Within RPA@r2SCAN, ScAgCuGa intermetallic (space group F-43m) is found to have an energy of formation of -0.31 eV/atom.

Pt2Ag intermetallic (space group P-3m1) was studied in MACE-MPA-0 (machine-learned potential), where its elastic constant C44 equals 35.23 GPa, its Poisson's ratio (Hill average) equals 0.369, its longitudinal speed of sound in a polycrystal equals 3.887 km/s, its transverse speed of sound in a polycrystal equals 1.772 km/s and its elastic Debye temperature equals 234.9 K.

Within PET-MAD-S 1.6 (machine-learned potential), silicon diselenide (SiSe2) (space group I-42d) is found to have a volume of 26.1 Å³/atom. When SiSe2 (Ibam) is measured, the volume is 28.28 Å³/atom (diffraction).

Within r²SCAN, Ta2W intermetallic (space group P4/mmm) is found to have a density of 17.54 g/cm³, a mean distance to the nearest neighbour of 2.795 Å, a lattice constant a of 3.242 Å, a lattice constant c of 9.829 Å and a mean distance from W to its 8 nearest neighbours of 2.792 Å.

Within r²SCAN, SrAuPb2 intermetallic (space group Cmcm) is found to have a density of states within about 0.4 eV of the Fermi level of 0.386 states/eV per atom.

Within LDA, Ag2AsBiSr2 (space group P3m1) (remark: doubtful: it includes the strain energy of another functional's geometry) is found to have an energy of formation of -0.70 eV/atom.

AlB2-type lutetium diboride was studied in GGA-PBEsol, where its calculated band gap equals 0.00 eV.

AgAuMg4NiRh (space group R3m) (superlattice with 1/1 periodicity) was studied in BLYP, where its calculated band gap equals 0.00 eV.

Within GGA-PBEsol, Mg4RhAu2Ag intermetallic (space group R-3m) is found to have a density of states within about 0.4 eV of the Fermi level of 0.338 states/eV per atom.

the barium tantalum niobium oxide Ba2TaNbO6 (space group P4/mmm) (superlattice with 1/1 periodicity) was studied in MACE-MPA-0 (machine-learned potential), where its shear modulus (Hill average) equals 73.60 GPa, its Young's modulus (Hill average) equals 191.0 GPa, its Poisson's ratio (Hill average) equals 0.297, its longitudinal speed of sound in a polycrystal equals 5.828 km/s, its transverse speed of sound in a polycrystal equals 3.130 km/s and its elastic Debye temperature equals 429.2 K.

Within RPA@r2SCAN, VPd2 intermetallic (space group Immm) is found to have an energy of formation of -0.34 eV/atom.

Within GGA-PBEsol, the iridium tin selenide IrSnSe (space group P21/c) is found to have a hole mass (harmonic mean over directions) of 0.321 m_e.

Within GGA-PBEsol, Ti4MnCr intermetallic (space group Cmmm) (superlattice with 1/1 periodicity) is found to have an energy of formation of -0.06 eV/atom.

MnFe intermetallic (space group Cmcm) was studied in GGA-PBEsol, where its volume equals 10.1 Å³/atom.

Al2In2NPSb2 (space group P-4m2) (superlattice with 2/2 periodicity) was studied in PET-OMat-S (machine-learned potential), where its volume equals 24.5 Å³/atom.

Within GGA-PBEsol, Cs2Pb2AsP (space group R3m) (2 + 2 superlattice) is found to have an energy of formation of -0.30 eV/atom.

Within r2SCAN-L, W3Ge (space group Pm-3n) is found to have a density of states within about 0.4 eV of the Fermi level of 0.467 states/eV per atom.

Within GGA-PBEsol, La4Zn2Al (space group R-3m) is found to have a volume of 27.4 Å³/atom.

Within GGA-PBEsol, HfCu intermetallic (space group P4/nmm) is found to have a volume of 16.3 Å³/atom.

Pb2SSe2Sn2Te (space group Cm) (superlattice with 1/1 periodicity) was studied in HSE, where its calculated band gap equals 0.94 eV.

Hf2Ti2In intermetallic (space group Pmmm) (superlattice with 1/1 periodicity) was studied in PET-OMat-S (machine-learned potential), where its bulk modulus equals 98 GPa.

AsB2P (space group P-4m2) (superlattice with 3/3 periodicity) was studied in r²SCAN, where its volume equals 12.6 Å³/atom.

the yttrium gallium carbide Y3GaC (space group Pm-3m) was studied in r²SCAN, where its density equals 5.056 g/cm³, its mean distance to the nearest neighbour equals 2.629 Å, its lattice constant a equals 4.855 Å and its mean distance from C to its 6 nearest neighbours equals 2.428 Å.

Within r2SCAN+D3(BJ), a 2D sheet of S2Sb2Te is found to have an ionization energy of 6.03 eV.

BaMgNSrZn (space group Pmmm) (superlattice with 3/3 periodicity) was studied in HSE, where its energy of formation equals -0.23 eV/atom.

the barium tin lead oxide Ba2SnPbO6 (space group P4/mmm) (superlattice with 1/1 periodicity) was studied in r²SCAN, where its energy of formation equals -2.17 eV/atom.

Within RPA@r2SCAN, CV2 (space group P-3m1) is found to have an energy of formation of -0.50 eV/atom. Measurements on CV2 (phase not stated) find a formation enthalpy of -147.5 kJ/mol, or -0.5096 eV/atom (298 K).

Within vdW-DF3-opt1, Cu3In intermetallic (space group I4/mmm) is found to have a volume of 13.7 Å³/atom.

Within GGA-PBEsol, GeSiY (space group P6/mmm) (superlattice with 2/2 periodicity) is found to have an energy of formation of -0.57 eV/atom.

Within TM, ZrTiNi2Pd2 intermetallic (space group Cmm2) (superlattice with 2/2 periodicity) (remark: doubtful: it includes the strain energy of another functional's geometry) is found to have an energy of formation of -0.44 eV/atom.

GeSeS (space group P21/c) (2 + 2 superlattice) was studied in r2SCAN-L, where its hole mass (harmonic mean over directions) equals 0.683 m_e.

Hf2AuIn intermetallic (space group I4/mmm) was studied in PET-OMat-S (machine-learned potential), where its shear modulus (Hill average) equals 39.67 GPa, its Young's modulus (Hill average) equals 106.7 GPa, its elastic constant C11 equals 136.0 GPa, its elastic constant C12 equals 95.52 GPa, its elastic constant C13 equals 102.3 GPa and its elastic constant C33 equals 173.2 GPa.